Calculated properties

With GGA-PBE, we obtain for BaCuNiAs2 (space group I-4m2, No. 119) a DOS within ~0.2 eV of EF of 0.593 states/eV per atom.
Calculations on the ε-TiH2(1 0 1) surface (10.2 Å film) with r²SCAN yield a DOS within ~0.2 eV of EF of 0.485 states/eV per atom.
With PBE+rVV10L, we obtain for the (110) surface of MoCrAl (space group I4mm) (10.8 Å film) (remark: doubtful) a DOS within ~0.2 eV of EF of 0.861 states/eV per atom.
Calculations on the (10-11) surface of Mg3Cd (space group P63/mmc) (3.7 Å film) with GGA-PBEsol (remark: doubtful) yield a DOS within ~0.2 eV of EF of 0.761 states/eV per atom.
Calculations on Nb (space group Im-3m) with GGA-PBE yield a DOS within ~0.2 eV of EF of 1.551 states/eV per atom and an average Fermi velocity of 5.504 10⁵ m/s.
Calculations on Fe2AsCl (space group P4mm, No. 99) with rev-vdW-DF2 yield a DOS within ~0.2 eV of EF of 0.513 states/eV per atom, an average Fermi velocity of 2.831 10⁵ m/s, a spin polarization near EF of 16.75 % and a largest local spin magnetic moment μ_spin of 2.291 μB.
Calculations on Ag2NiSn (space group P4/nmm) with GGA-PBEsol yield a DOS within ~0.2 eV of EF of 0.435 states/eV per atom.
With BLYP, we obtain for a thin film exposing the (010) face of TaMo (about 14 Å thick ({110} on the underlying cubic axes), with Nb for the outermost Ta) a DOS within ~0.2 eV of EF of 0.776 states/eV per atom.
Calculations on a thin film exposing the (10-10) face of Ru (about 12 Å thick, with Fe for the outermost Ru) with GGA-PBE yield a DOS within ~0.2 eV of EF of 1.175 states/eV per atom, a spin polarization near EF of -14.12 % and a largest local spin magnetic moment μ_spin of 2.629 μB.
Calculations on Mn2As (space group P4/nmm, No. 129) with GGA-PBEsol yield a DOS within ~0.2 eV of EF of 0.622 states/eV per atom, a spin polarization near EF of -27.34 % and a largest local spin magnetic moment μ_spin of 2.822 μB. Measurements on it find an ordered moment of 3.5 μB (Cu2Sb (C38) type, for Mn, 298 K, B site, neutron diffraction).
With LDA, we obtain for Fe2B (space group I4/mcm) a DOS within ~0.2 eV of EF of 1.057 states/eV per atom, a spin polarization near EF of 18.34 % and a largest local spin magnetic moment μ_spin of 1.099 μB. Measurements on it find an ordered moment of 1.9 μB (tetragonal CuAl2-type, for Fe).
Calculations on the Ga3SbS4(1 0 0) surface (space group I4/mmm, No. 139) (13.7 Å film) with LDA (remark: doubtful) yield a DOS within ~0.2 eV of EF of 0.378 states/eV per atom.
Calculations on LaB6 (space group Pm-3m, No. 221) with LDA yield a DOS within ~0.2 eV of EF of 0.131 states/eV per atom.
With GGA-PBEsol, we obtain for the PdAuSn8(0 1 0) surface (space group C222, No. 21) (5.8 Å film) (remark: doubtful) a DOS within ~0.2 eV of EF of 0.206 states/eV per atom.
Calculations on the Ru2Pt(0 0 1) surface (space group Immm, No. 71) (4.1 Å film) with LDA yield a DOS within ~0.2 eV of EF of 1.800 states/eV per atom.
Calculations on the CoNiSi4(1 0 1) surface (space group P4/mmm, No. 123) (6.2 Å film) with PW91 (remark: doubtful) yield a DOS within ~0.2 eV of EF of 0.232 states/eV per atom.
With PW91, we obtain for α-Bi (remark: doubtful) a DOS within ~0.2 eV of EF of 0.076 states/eV per atom.
Calculations on a thin film exposing the (0001) face of FeCo2 (about 12 Å thick ({111} on the underlying cubic axes), with Pd for the outermost Co) with GGA-PBEsol yield a DOS within ~0.2 eV of EF of 0.836 states/eV per atom, a spin polarization near EF of -53.45 % and a largest local spin magnetic moment μ_spin of 2.731 μB.
Calculations on the rock-salt InN(0 0 1) surface (space group Fm-3m, No. 225) (11.8 Å film) with LDA (remark: doubtful) yield a DOS within ~0.2 eV of EF of 0.112 states/eV per atom.
With WC, we obtain for the PtNiAl3(11-20) surface (space group P3m1, No. 156) (8.2 Å film) a DOS within ~0.2 eV of EF of 0.337 states/eV per atom.
With GGA-PBE, we obtain for the CuAl7(11-20) surface (space group R-3m, No. 166) (4.3 Å film) a DOS within ~0.2 eV of EF of 0.390 states/eV per atom.
With GGA-PBEsol, we obtain for the L11 NiCu(11-20) surface (5.0 Å film) a DOS within ~0.2 eV of EF of 1.234 states/eV per atom, a spin polarization near EF of -66.43 % and a largest local spin magnetic moment μ_spin of 0.526 μB.
With GGA-PBE, we obtain for the C54 TiSi2(0 0 1) surface (8.6 Å film) a DOS within ~0.2 eV of EF of 0.813 states/eV per atom.
With GGA-PBE, we obtain for the CoFe(1 1 0) surface (space group Pm-3m, No. 221) (9.9 Å film) a DOS within ~0.2 eV of EF of 0.620 states/eV per atom, a spin polarization near EF of -53.05 % and a largest local spin magnetic moment μ_spin of 2.853 μB.